Computed values

SnGeO₄ [No. 14], (010) surface, d_slab = 9.3 Å
functional: SCAN
remark: doubtful: it includes the strain energy of another functional's geometry
γ_surf: 1.36 J m⁻²

wurtzite GaP [P63mc]
functional: PET-OMat-S (machine-learned potential)
volume: 20.9 Å3/atom
experiment: GaP (F-43m): volume 20.24 Å³/atom (diffraction)